In the lab, CuTlTe2 (phase not stated) shows a formation enthalpy of -72.6 kJ/mol (298 K, EMF). DFT (PBEsol) gives chalcopyrite CuTlTe₂ a ΔEf of -0.08 eV per atom.

DFT (PBEsol) gives B₃PAsSb in Imm2 a ΔEf of 0.06 eV per atom.

DFT (PBEsol) predicts that InGa2N3 in P3m1 (on the lattice of InAl2N3) has a computed Eg (direct) of 0.590 eV.

DFT (PBEsol) predicts that the Ni-Ru-Cu compound NiRuCu₂ in I4/mmm has a speed of sound (longitudinal, polycrystalline) of 5.473 km s⁻¹, a transverse acoustic velocity vT in polycrystalline form of 2.566 km s⁻¹ and a ΘD (elastic) of 377.9 K.

DFT (PBEsol) predicts that AlB₃N₄ in P-43m has a shear modulus (VRH average) of 241.5 GPa, a Hill-averaged Young's modulus of 577.4 GPa, a maximum zone-centre phonon frequency ω_max of the modelled cell of 1020 cm^-1, an alloy formation enthalpy from the F-43m parent compounds BN and AlN of 300.2 meV/atom, a polycrystalline Poisson's ratio ν (Hill average) of 0.195 and an estimated Vickers hardness (empirical correlation) of 36.47 GPa.

DFT (PBEsol) gives InBN2 in P-4m2 (+0.5% biaxial strain in the (001) plane) a volume per atom of 9.9 Å³/atom.

In experiments on unstrained LiCl (rock salt, Fm-3m), the density is 2.074 g/cm³ (300 K, X-ray density). r2SCAN meta-GGA gives rock-salt LiCl in Fm-3m (+1.5% biaxial strain in the (110) plane) a mass density of 2.088 g/cm^3, a mean nearest-neighbour (NN) spacing of 2.554 Å, a minimum first-shell distance around Cl of 2.554 Å, a first-shell Cl bond distance (max.) of 2.584 Å and a lattice strain Δd/d0 of the (110) planes of -0.836 %.

Experiment gives FeAsS (P21/c) a bulk modulus of 123 GPa (powder, synchrotron X-ray diffraction in a diamond anvil cell to 28.2 GPa). DFT (PBEsol) predicts that arsenopyrite (iron arsenide sulfide) has a bulk modulus B of 165 GPa.

HSE06@PBE predicts that T2-MgAl₂C₂ (uniaxial ε_[11-20] = -3%, ε⊥ = 0) has a computed Eg (direct) of 3.834 eV.

DFT (PBE) gives bcc molybdenum a density of electronic states g(E) within roughly 0.4 eV on either side of the Fermi level of 0.663 states/eV per atom.

DFT (PBEsol) gives NbAlC (niobium aluminum carbide) in P4/nmm (remark: without LO-TO splitting) a highest Γ-point phonon frequency of 611 cm^-1.

PET-OMAD-S (machine-learned potential) predicts that delafossite copper(I) aluminate in R-3m (pressure: 4 GPa) has a shear modulus (VRH average) of 77.59 GPa, a Hill-averaged Young's modulus of 205.7 GPa, an elastic constant C11 of 318.3 GPa, an elastic constant C12 of 91.52 GPa, an elastic constant C13 of 104.3 GPa and an elastic constant C33 of 609.6 GPa.